Computed values

| formula | symmetry | case | theory | result | experimental value |
|---|---|---|---|---|---|
| Pt6Li6Zn2SnGe | Fmm2 | - | LDA | length of lattice vector a 8.563 angstrom; lattice constant b 11.03 angstrom; lattice parameter c 9.440 angstrom; density 11.43 g cm⁻³; ⟨dNN⟩ 2.571 angstrom | - |
| Nb-V-W compound NbVW2 | P2/m | +2.4% [010] uniaxial strain | PBE | length of lattice vector a 2.730 angstrom; lattice constant b 4.574 angstrom; lattice parameter c 5.211 angstrom; density 13.26 g cm⁻³; ⟨dNN⟩ 2.702 angstrom; shortest W–neighbor distance in the first coordination shell 2.682 angstrom | - |
| edgarbaileyite (Hg6Si2O7) | - | +0.8% [100] uniaxial strain | PBE+D3(BJ) | length of lattice vector a 12.03 angstrom; lattice constant b 7.568 angstrom; lattice parameter c 6.139 angstrom; density 8.799 g cm⁻³; ⟨dNN⟩ 1.861 angstrom; shortest Si–neighbor distance in the first coordination shell 1.632 angstrom | Hg6Si2O7 (C2/m): a = 11.755, b = 7.678, c = 5.991 Å (single crystal, single-crystal X-ray diffraction, on the paper's own axes); unstrained Hg6Si2O7 (edgarbaileyite, C2/m): density = 9.4 g/cm³ (directly measured) |
| ordered RuCl0.5Br2.5 | Amm2 | - | PBE+D3(BJ) | length of lattice vector a 5.794 angstrom; lattice constant b 11.09 angstrom; lattice parameter c 6.322 angstrom; density 5.209 g cm⁻³; ⟨dNN⟩ 2.449 angstrom | - |
| Ti-Al compound Ti3Al5 | Pmmm | +1.5% biaxial strain parallel to (001) | r2SCAN | length of lattice vector a 3.960 angstrom; lattice constant b 4.080 angstrom; lattice parameter c 7.987 angstrom; density 3.584 g cm⁻³; ⟨dNN⟩ 2.761 angstrom; shortest Ti–neighbor distance in the first coordination shell 2.731 angstrom | - |
| As3Sb | Pm | at 2 GPa | PBEsol | length of lattice vector a 4.078 angstrom; lattice constant b 3.893 angstrom; lattice parameter c 5.664 angstrom; density 6.412 g cm⁻³; ⟨dNN⟩ 2.571 angstrom; shortest As–neighbor distance in the first coordination shell 2.515 angstrom | - |
| Bi-IV | - | - | PBE | length of lattice vector a 11.54 angstrom; lattice constant b 6.791 angstrom; lattice parameter c 6.623 angstrom; density 10.70 g cm⁻³; ⟨dNN⟩ 3.320 angstrom; shortest Bi–neighbor distance in the first coordination shell 3.292 angstrom | Bi (Cmce): a = 4.53, c = 4.87 Å (film, 1 layer, 295 K, STM, on the paper's own axes); Bi (rhombohedral, R-3m): density = 9.8 g/cm³ (298 K) |
| Fe-Pt-Ni compound FePt2Ni4 | R-3m | -2.4% biaxial strain parallel to (0001) | PBE | length of lattice vector a 2.590 angstrom; lattice parameter c 44.69 angstrom; density 13.07 g cm⁻³; ⟨dNN⟩ 2.524 angstrom; shortest Pt–neighbor distance in the first coordination shell 2.590 angstrom; largest Pt–ligand distance in the first coordination shell 2.701 angstrom | - |
| Au-Cu-Sn compound AuCuSn8 | C222 | +2% [100] uniaxial strain | PBEsol | length of lattice vector a 6.566 angstrom; lattice constant b 11.50 angstrom; lattice parameter c 6.425 angstrom; density 8.286 g cm⁻³; ⟨dNN⟩ 2.776 angstrom; shortest Au–neighbor distance in the first coordination shell 2.855 angstrom | - |
| Hf5C2N3 | R-3m | - | PBE | length of lattice vector a 3.243 angstrom; lattice parameter c 39.63 angstrom; density 13.22 g cm⁻³; ⟨dNN⟩ 2.276 angstrom; shortest Hf–neighbor distance in the first coordination shell 2.262 angstrom; largest Hf–ligand distance in the first coordination shell 2.327 angstrom | - |
| titanium bismuth scandium oxide (TiBiSc2O6) | R32 | at 6 GPa | PBE | length of lattice vector a 5.563 angstrom; lattice parameter c 13.72 angstrom; density 5.997 g cm⁻³; ⟨dNN⟩ 1.997 angstrom; shortest Ti–neighbor distance in the first coordination shell 1.862 angstrom; largest Ti–ligand distance in the first coordination shell 1.862 angstrom | - |
| Mo6PtAl | P-4m2 | - | PBEsol | length of lattice vector a 4.938 angstrom; lattice parameter c 9.907 angstrom; density 10.97 g cm⁻³; ⟨dNN⟩ 2.527 angstrom; shortest Pt–neighbor distance in the first coordination shell 2.764 angstrom; largest Pt–ligand distance in the first coordination shell 2.784 angstrom | - |